Q: What does HISS give for La2GaFeO6 (R-3) (remark: not the ground state)?
A: The cell volume per atom is 12 Å^3/atom.

Task: estimate the vdW-DF-C09 result for Cs2NaZnF6 (Fm-3m) (at 4 GPa).
Answer: cell volume per atom 15 Å^3/atom

Task: estimate the DFT-LDA result for Sr3BiO (Pm-3m).
Answer: cell volume per atom 26 Å^3/atom

Experimentally, AlSb (F-43m) has a volume of 28.86 Å³/atom (diffraction).
Task: estimate the PBEsol+D3(BJ) result for AlSb (aluminum antimonide) (F-43m).
Answer: cell volume per atom 29 Å^3/atom

Q: What does HSE06+D3(BJ) give for Tl3InH4S4 (P1)?
A: The cell volume per atom is 22 Å^3/atom.

Task: estimate the GGA-PBEsol result for La2AuSi (Amm2).
Answer: cell volume per atom 26 Å^3/atom

Q: What does GGA-PBEsol give for Y6AlGaSe4 (C2/m) (ε_biax = +0.5% in the (001) plane)?
A: The cell volume per atom is 24 Å^3/atom.

Task: estimate the PET-OMAD-S (machine-learned potential) result for NaGaSe2 (R-3m).
Answer: cell volume per atom 21 Å^3/atom

Task: estimate the rMS-RPBEl result for GaAlN2 (P4/mmm) (ε_biax = +2% in the (100) plane).
Answer: cell volume per atom 9 Å^3/atom

Q: What does DFT-LDA give for Si7Ge (P-43m)?
A: The cell volume per atom is 20 Å^3/atom.

Q: What does GGA-PBEsol give for InAsS4 (I-4)?
A: The cell volume per atom is 25 Å^3/atom.

Q: What does SOGGA give for PtNiGeSi (Pmm2) (at 7.5 GPa)?
A: The cell volume per atom is 13 Å^3/atom.

Task: estimate the SOGGA result for WRhCu4 (F-43m).
Answer: cell volume per atom 12 Å^3/atom

Task: estimate the GGA-PBEsol result for Mg4ZnO5 (R-3m) (ε_biax = -0.8% in the (0001) plane).
Answer: cell volume per atom 9 Å^3/atom

Task: estimate the r²SCAN result for NaLi3Cl2I2 (C2).
Answer: cell volume per atom 28 Å^3/atom

Q: What does DFT-LDA give for ZrTiSe6 (Pm)?
A: The cell volume per atom is 21 Å^3/atom.

Q: What does BEEF-vdW give for ScCo3B (Pm-3m)?
A: The cell volume per atom is 12 Å^3/atom.

Task: estimate the GGA-PBEsol result for Sn2GePb7 (R3m).
Answer: cell volume per atom 38 Å^3/atom

Task: estimate the GGA-PBEsol result for CdZnSe2 (R3m) (ε_biax = -2% in the (0001) plane).
Answer: cell volume per atom 25 Å^3/atom

Q: What does SevenNet-0 (machine-learned potential) give for SrCaS2O8 (R-3)?
A: The cell volume per atom is 13 Å^3/atom.

Q: What does optB88-vdW give for Mg6GaAl (P4/mmm)?
A: The cell volume per atom is 21 Å^3/atom.

Task: estimate the vdW-DF3-opt2 result for VH (vanadium monohydride) (Cccm).
Answer: cell volume per atom 8 Å^3/atom

Q: What does GAM give for InGa3PSb3 (P3m1) (ε_[0001] = +1%, uniaxial)?
A: The cell volume per atom is 31 Å^3/atom.

Q: What does r²SCAN give for Cd2SSe (R3m) (+1.5% biaxial strain in the (0001) plane)?
A: The cell volume per atom is 28 Å^3/atom.

Task: estimate the r²SCAN result for SrCuZn2Ga (Imm2).
Answer: cell volume per atom 19 Å^3/atom

Task: estimate the r²SCAN result for CaNi2AgZn2 (P-3m1).
Answer: cell volume per atom 17 Å^3/atom

Q: What does HSE give for InAu2Sb (Pm) (ε_[010] = -1.5%, uniaxial) (remark: doubtful: it relaxed to a cell whose proportions differ from the given one's by over 8%)?
A: The cell volume per atom is 22 Å^3/atom.

Q: What does rev-vdW-DF2 give for LuCoIrGe2 (I-4m2) (ε_biax = -0.75% in the (001) plane)?
A: The cell volume per atom is 16 Å^3/atom.

In experiments on SrLiAs (Pnma), the volume is 23.13 Å³/atom (295 K, diffraction).
Q: What does optB88-vdW give for SrLiAs (P-6m2)?
A: The cell volume per atom is 24 Å^3/atom.

Q: What does r²SCAN give for MgTeSe4 (P2/c)?
A: The cell volume per atom is 27 Å^3/atom.

Task: estimate the PET-OMat-S+D3(BJ) (machine-learned potential) result for YScIn2N4 (Pmm2) (ε_[001] = -2%, uniaxial).
Answer: cell volume per atom 13 Å^3/atom

Q: What does optB88-vdW give for SrRh2SiAs (I4mm)?
A: The cell volume per atom is 19 Å^3/atom.